Simulation summary

| compound | symmetry | case | method | result | lab value |
|---|---|---|---|---|---|
| HfGeTe | - | (100)-oriented film, ≈10-Å-thick layer | DFT (PBEsol) | lattice parameter a 3.838 Å; lattice parameter b 8.443 Å; average distance from each atom to its closest neighbor 2.803 Å; vertical height h between the lowest and highest atoms 8.013 Å | - |
| ordered Mg0.75Hg0.25S | P-43m | bismuth substitutional on magnesium, 1 out of 12 | r2SCAN meta-GGA | lattice parameter a 5.788 Å; ⟨d⟩ from the doped site to its 4 NNs 2.716 Å; change in average atomic volume 3.397 % | - |
| SrSb2 | P21/m | - | DFT (PBEsol) | lattice parameter a 4.824 Å; lattice parameter b 4.331 Å; unit-cell parameter c 8.938 Å | a = 4.887, b = 4.28, c = 9.177 Å (experimental cell quoted from ICSD entry 52307, on the paper's own axes) |
| Cd4ZnSTe4 | R3m | P substituting for Te (site 1 of 4), 1 in 16 | r2SCAN meta-GGA | lattice parameter a 4.432 Å; unit-cell parameter c 54.95 Å; ⟨d⟩ from the doped site to its 4 NNs 2.497 Å; change in average atomic volume -2.009 % | - |